Computed values

As measured, OsO2 (P42/mnm) has a volume of 10.75 Å³/atom (diffraction). With PW91, we obtain for OsO2 (space group P42/mnm) a V/N of 10.9 Å3/atom.